First-principles data

crystal, space group, system, method, remark, result, measured
Ag3Sb, Pmm2, "+2% equibiaxial strain in (100), other strain components zero", r²SCAN, -, "density of states within about 0.2 eV of the Fermi level 0.317 states/eV per atom; mean in-plane stress, positive in tension 3.093 GPa", -
rock-salt hafnium(III) nitride, -, -, DFT-LDA, -, density of states within about 0.2 eV of the Fermi level 0.292 states/eV per atom; mean Fermi velocity 11.30 10⁵ m/s, -
Sc2AgCu, P4mm, on the lattice of Ti2AgCu, DFT-LDA, -, density of states within about 0.2 eV of the Fermi level 0.910 states/eV per atom; mean Fermi velocity 1.703 10⁵ m/s, -
ordered Sn0.6Ge0.4, P4/mbm, -0.5% strain applied along the [110] axis, AM05, -, density of states within about 0.2 eV of the Fermi level 0.468 states/eV per atom, -
NiSi2, Fm-3m, -0.8% biaxial strain in the (110) plane, GGA-PBE, -, "density of states within about 0.2 eV of the Fermi level 0.302 states/eV per atom; mean Fermi velocity 6.753 10⁵ m/s; energy relative to the unstrained cell 1.107 meV/atom; mean in-plane stress, positive in tension -1.731 GPa", -
manganese monotelluride, P63/mmc, biaxially strained by -1.5% in the (0001) plane, r²SCAN, doubtful: the result may owe much to the strain of another method's geometry, density of states within about 0.2 eV of the Fermi level 0.043 states/eV per atom; largest spin moment on one atom 4.075 μB, "MnTe (P63/mmc): ordered moment = 4.62 μB (for Mn, at 2 K, by neutron diffraction, on a single crystal)"
PtAgCu2, R-3m, -, r²SCAN, -, density of states within about 0.2 eV of the Fermi level 0.351 states/eV per atom, -
Ru2CoPtAl4, P4/mmm, -, r²SCAN, -, density of states within about 0.2 eV of the Fermi level 0.353 states/eV per atom, -
SnSb2Se2Te2, R-3m, biaxially strained by +1.6% in the (0001) plane, GGA-PBEsol, -, "density of states within about 0.2 eV of the Fermi level 0.295 states/eV per atom; mean in-plane stress, positive in tension 0.896 GPa", -
SbVS4, P-6m2, -, r²SCAN, -, density of states within about 0.2 eV of the Fermi level 0.299 states/eV per atom; spin polarisation near the Fermi level 19.16 %; largest spin moment on one atom 1.085 μB, -
HfSnSe2Te2, -, "free-standing 2D crystal, +1.2% in-plane biaxial strain", GGA-PBE, doubtful, density of states within about 0.2 eV of the Fermi level 0.204 states/eV per atom, -
FePtNi6, P4/mmm, -, GGA-PBE, -, density of states within about 0.2 eV of the Fermi level 1.250 states/eV per atom; spin polarisation near the Fermi level -66.32 %; largest spin moment on one atom 2.872 μB, -
Zr3CN2, Immm, -1% strain applied along the [001] axis, DFT-LDA, -, density of states within about 0.2 eV of the Fermi level 0.284 states/eV per atom, -
AlB2-type TiB2, P6/mmm, -, r²SCAN, -, density of states within about 0.2 eV of the Fermi level 0.129 states/eV per atom, -
TiIrSi2, Pmc21, -, TPSS, "doubtful: the average over energy may be far from the value at the Fermi level itself, and can even change the other way", density of states within about 0.2 eV of the Fermi level 0.603 states/eV per atom, -
BiTaO2Se2, P3m1, -, PBE+D3(BJ), -, density of states within about 0.2 eV of the Fermi level 0.754 states/eV per atom, -